Calculations on a two-dimensional structure of red mercuric iodide (3L) with DFT-HSE06 yield an ionization potential of 6.55 eV.

With MACE-MPA-0 (machine-learned potential), we obtain for NaH₃SO₅ [Cc] a volume of 11.5 Å3/atom. When it is measured, the volume is 10.83 Å³/atom (diffraction).

With DFT-PBEsol, we obtain for the neutral scandium vacancy in ScRuP [P6̄2m] (27-atom supercell) an electronic density of states near the Fermi level (within about 0.4 eV) of 0.361 states/eV per atom.

Calculations on rock-salt titanium carbide (0 0 1) (12.9 Å slab) with PW91 (remark: doubtful: it includes the strain energy of another functional's geometry) yield a specific surface energy of 1.58 J m⁻². Experiment gives TiC (Fm-3m) a mean surface energy of 1.19 J/m² (face).

With DFT-PBEsol, we obtain for Zn substituting for Ga in InGaAl2O6 [R3] (1 in 4) a substitution energy of 2.95 eV.

Calculations on W₃MoTe₇Se [Pm] with DFT-r2SCAN (remark: doubtful: it includes the strain energy of another functional's geometry) yield a formation energy from the elements of -0.17 eV atom⁻¹.

Calculations on niobium arsenide (1 0 0) [I4₁md] (3.4 Å slab) with DFT-PBE yield an electron work function of 4.91 eV.

With DFT-PBEsol, we obtain for the (110) surface of rock-salt YSb [Fm-3m] (13.0 Å film) a specific surface energy of 1.17 J m⁻².

Calculations on a two-dimensional structure of Sn₂S₃Se [Cm] (3L) with optB86b-vdW (remark: doubtful) yield an ionization potential of 6.16 eV.

With CHGNet 0.3.0 (machine-learned potential), we obtain for Pb₂SeTe (0 1 0) [Pmc2₁] (7.5 Å slab) a specific surface energy of 0.17 J m⁻².

Calculations on Zr₄PtZn [C2/m] with DFT-PBEsol yield a unit-cell parameter a of 11.32 Å, a b-axis length of 3.313 Å, a unit cell dimension c of 6.525 Å, a mass per unit volume of 8.848 g/cm³, a mean distance to the closest neighbouring atom of 2.866 Å and a conventional unit-cell parameter β of 106.4 degrees.

With PBE+D3(BJ), we obtain for a two-dimensional structure of BiSb₃Te₆ [Cm] (2L) a cleaving energy of 0.63 J m⁻².

Calculations on a neutral antimony antisite on the indium site (site 1 of 6) in In₆P₄SbAs [Pm] (24-atom supercell) with DFT-PBEsol yield a calculated E_gap (HOMO-LUMO) of 0.000 eV.

Calculations on rock-salt zirconium nitride (0 0 1) (9.2 Å slab) with DFT-PBE yield a mean distance to the closest neighbouring atom of 2.215 Å, a geometric slab thickness excluding atomic radii of 6.946 Å and a separation of the closest pair of atoms of 2.135 Å.

Calculations on a neutral Pt vacancy in FeCo6Pt [P4/mmm] (32-atom cell) with DFT-PBEsol yield an electronic density of states near the Fermi level (within about 0.4 eV) of 1.215 states/eV per atom, an electron spin polarization in an energy window around EF of -56.32 %, a net spin magnetization integrated over the cell of 50.8 μ_B and a largest local magnetic moment (spin contribution) of 2.576 μ_B.

Calculations on the (110) surface of rock-salt HfN [Fm-3m] (4.8 Å film) with DFT-PBE yield a mean distance to the closest neighbouring atom of 2.220 Å, a geometric slab thickness excluding atomic radii of 3.066 Å and a separation of the closest pair of atoms of 2.219 Å.